Computed values

Calculations on the (010) surface of LaAu [Cmcm] (5.7 Å film) with DFT-PBEsol yield an electron work function of 2.65 eV.

With DFT-PBEsol, we obtain for HfZr2TiSi8 [Cm] a density of electronic states g(E) within roughly 0.4 eV on either side of the Fermi level of 0.261 states/eV per atom.

Calculations on a neutral Si<sub>Mo</sub> center in orthorhombic ordered W<sub>0.5</sub>Mo<sub>0.5</sub>Si<sub>2</sub> [Cmmm] (36-atom cell) with DFT-PBE yield a density of electronic states g(E) within roughly 0.4 eV on either side of the Fermi level of 0.241 states/eV per atom.

Calculations on Fe substituting for V (site 1 of 2) in VMoN2 [P3m1] (25% Fe) with DFT-PBEsol yield a unit-cell parameter a of 2.792 angstrom, a unit-cell edge length c of 10.88 angstrom, an avg. dopant–NN distance (6 neighbors) of 2.117 angstrom and a volumetric strain based on volume per atom of 0.477 %.

With DFT-HSE06, we obtain for a Fe<sub>Zn</sub> center (site 2 of 3) in trigonal ordered Mg<sub>0.25</sub>Zn<sub>0.75</sub>O [P3m1] (1 in 12) (remark: doubtful) a calculated largest energy gap near the Fermi level of 1.566 eV. Measurements on Mg0.25Zn0.75O (alloy, P63mc) find a band gap of 3.83 eV (film, optical absorption).

Calculations on a neutral V<sub>P</sub> center in tetragonal Y<sub>2</sub>PCl<sub>3</sub> [P4/mmm] (24-atom cell, from the pure elements) with SevenNet-0 (machine-learned potential) yield an E<sub>f</sub> of 2.17 eV.

Calculations on rhombohedral PtCuAl<sub>4</sub>(11-20) [R-3m] (6.2 Å film) with PET-MAD-S 1.6 (machine-learned potential) yield a surface energy per unit area of 1.46 J m-2.

With PET-OMAD-S (machine-learned potential), we obtain for orthorhombic TiNbAl<sub>6</sub> [Cmmm] a bulk elastic modulus of 108 GPa.

With DFT-PBE, we obtain for tetragonal LaMn<sub>2</sub>Si<sub>2</sub>(101) [I4/mmm] (7.4 Å film) a total magnetic moment per atom of 0.89 μB per atom.

Calculations on S substituting for Cl in matlockite-type SrFCl [P4/nmm] (1 in 8) with DFT-r2SCAN yield a calculated largest energy gap near the Fermi level of 4.094 eV and a calculated energy gap between occupied and unoccupied states of 1.255 eV.

With DFT-PBEsol, we obtain for Al3InPAs3 [Pm] a ΔH<sub>f</sub> of -0.38 eV/atom.

Calculations on an As<sub>Se</sub> center (site 1 of 5) in trigonal Hf<sub>3</sub>SSe<sub>5</sub> [P3m1] (1 in 20) with r2SCAN+D3(BJ) (remark: doubtful: the moment doesn't fit the electron count, so bands are partly filled on this k-mesh) yield a M<sub>tot</sub> per cell of 0.551 μB and a maximum local spin moment of 0.097 μB.

With DFT-PBEsol, we obtain for a C<sub>N</sub> center (site 2 of 4) in monoclinic HfZr<sub>5</sub>N<sub>6</sub> [P2/m] (1 in 12) a substitution energy of 1.67 eV.

Calculations on the (0001) surface of Mn3Ge [P63/mmc] (8.2 Å film) with DFT-PBEsol yield an electron work function of 4.70 eV.

With DFT (LDA), we obtain for hexagonal HfMoN<sub>2</sub>(11-20) [P-6m2] (8.9 Å film) a density of electronic states g(E) within roughly 0.2 eV on either side of the Fermi level of 0.450 states/eV per atom.

Calculations on a (001)-cut slab of RbBr (about 10 Å thick, with Cs for the outermost Rb) with DFT-PBE yield an electron affinity χ of 1.15 eV.